First-principles data

Ni1 P1 Sr1 (space group P-6m2) | LAK | formation energy -0.86 eV/atom
O7 Si2 V1 Zr1 (space group C2) | HSE | magnetic moment 0.27 μB/atom
Sn3CdSSe3 (space group R3m) | SevenNet-l3i5 (machine-learned potential) | volume 26.4 Å³/atom
Al2 Ge1 Mg1 N4 (space group I-42m) | vdW-DF-cx (remark: without LO-TO splitting) | highest zone-center phonon 692 cm-1
K4 O3 Pd2 S3 (space group Cm) | GGA-PBEsol | transverse speed of sound in a polycrystal 2.060 km/s | elastic Debye temperature 257.1 K
Zn1 Zr5 (space group P4/mmm) | PET-MAD-S 1.6 (machine-learned potential) (remark: without LO-TO splitting) | highest zone-center phonon 178 cm-1
Be1 Cd1 Te4 Zn2 (space group P-4m2) | r²SCAN (remark: without LO-TO splitting) | highest zone-center phonon 445 cm-1
Cd4 Mg1 S4 Se1 (space group R3m), +0.8% biaxial strain parallel to (11-20) | DSH | calculated smallest direct gap 2.295 eV
Al1 Cu2 Ga1 Te4 (space group I-42m), at the lattice parameters of Cu<sub>2</sub>InAlTe<sub>4</sub> | TASK | calculated band gap 0.69 eV [experiment: Al1 Cu2 Ga1 Te4 (alloy, I-42d): band gap = 1.65 eV (film, optical absorption)]
Cd1 Se2 Te2 Zn3 (space group Pm), -1.2% biaxial strain parallel to (010) | DD-r2SCANH | calculated smallest direct gap 1.841 eV
In2 S2 Se1 (space group I4<sub>1</sub>md) | LDA (remark: doubtful: it includes the strain energy of another functional's geometry) | formation energy -0.53 eV/atom
B20 RuGe (space group P2<sub>1</sub>3), uniaxially strained by -1% along [110] | r²SCAN (remark: without LO-TO splitting) | highest zone-center phonon 302 cm-1
Ga1 In1 S1 Te1 (space group P3m1) | r2SCAN+D3(BJ) | highest zone-centre vibration of the computed cell 271.9 cm⁻¹
AlB2-type HfB2 (space group P6/mmm), -3% uniaxial strain along [11-20] | rev-vdW-DF2 | lowest optical phonon at the zone centre (negative if imaginary) 430.5 cm⁻¹
Fe1 Mn1 Sn2 (space group Fm-3m) | PET-OMat-S (machine-learned potential) | shear modulus (Hill average) 30.24 GPa | Young's modulus (Hill average) 83.06 GPa | elastic constant C11 177.2 GPa | elastic constant C12 75.42 GPa | elastic constant C44 21.05 GPa | Poisson's ratio (Hill average) 0.373
S3 Se3 Sn2 Zr1 (space group P3m1) | r2SCAN+D3(BJ)-ATM | volume 24.8 Å³/atom
SrAu3 (space group R-3m) | PET-OMat-S (machine-learned potential) | lowest optical phonon at the zone centre (negative if imaginary) 32.53 cm⁻¹
Al1 As3 Ga4 Sb2 (space group Cm) | r²SCAN | formation energy -0.37 eV/atom
Eu1 Mn2 Sb2 (space group P3m1) | vdW-DF2 | volume 28.5 Å³/atom [experiment: Eu1 Mn2 Sb2 (P-3m1): volume = 27.71 Å³/atom (diffraction)]
O1 Ra4 S3 (space group C2/m) | r²SCAN | volume 32.1 Å³/atom
Al1 Ba2 O6 Ta1 (space group Fm-3m) | GGA-PBEsol | shear modulus (Hill average) 104.6 GPa | Young's modulus (Hill average) 261.8 GPa | Poisson's ratio (Hill average) 0.252 | longitudinal speed of sound in a polycrystal 6.404 km/s | transverse speed of sound in a polycrystal 3.690 km/s
HfZrTiS6 (space group P3m1), -0.75% uniaxial strain along [11-20] | rVV10 | volume 21.7 Å³/atom
Al2 In1 N3 (space group P3m1), uniaxially strained by -3% along [0001] | PBEsol+D3(BJ) | energy relative to the unstrained cell 11.46 meV/atom | uniaxial stress, positive in tension -10.10 GPa
MgWPt2 (space group P4/mmm) | r²SCAN (remark: doubtful) | mean Fermi velocity 5.678 10⁵ m/s
AgZn2GaTe4 (space group I-42m) | r²SCAN | electron effective mass 0.10 m_e
Nb2 O6 Sr1 (space group P-31m) | GGA-PBEsol | formation energy -2.94 eV/atom
Pd1 Sb2 (space group Pnnm), uniaxially strained by +2.4% along [010] | WC | volume 24.1 Å³/atom [experiment: unstrained Pd1 Sb2 (Pa-3): volume = 22.45 Å³/atom (diffraction)]
Mo1 O8 W1 Y2 (space group C2) | LDA | density of states within about 0.4 eV of the Fermi level 0.411 states/eV per atom | spin polarisation near the Fermi level 7.86 % | largest spin moment on one atom 1.120 μB
Ni5 Sb1 Sn1 (space group P4/mmm) | PET-OMat-S (machine-learned potential) | shear modulus (Hill average) 51.06 GPa | Young's modulus (Hill average) 137.1 GPa | elastic constant C11 181.0 GPa | elastic constant C12 115.1 GPa | elastic constant C13 130.5 GPa | elastic constant C33 200.4 GPa
C4 Nb1 Zr3 (space group Cmmm) | r²SCAN | volume 12.6 Å³/atom
Cd2 Cu1 In1 S4 (space group I-42m) | GGA-PBEsol | volume 22.6 Å³/atom
Ba1 Ge1 Se4 Sr1 (space group Pm) | r²SCAN (remark: doubtful: the cell and its end members may not have kept one structure) | energy of mixing from Ba2GeSe4 and Sr2GeSe4 in the P21/m structure 8.910 meV/atom